Simulation summary

LaAlSi in P-6m2 by GGA-PBEsol (remark: doubtful) → near-Fermi-level density of states (DOS, window half-width ≈ 0.2 eV) 0.216 states/eV per atom, Drude ħω_p (c-axis component) 1.769 eV [expt.: LaAlSi (I41md): plasma energy = 1.49 eV (single crystal, 295 K, infrared reflectivity)]
NiAl in P-6m2, on the lattice of TiAl by GGA-PBE → near-Fermi-level density of states (DOS, window half-width ≈ 0.2 eV) 0.770 states/eV per atom, average Fermi velocity 3.738 10⁵ m/s, maximum local spin moment 0.000 μ_B, unscreened plasma energy averaged over polarisation directions 4.786 eV, in-plane Drude plasma frequency 3.987 eV, Drude ħω_p (c-axis component) 6.076 eV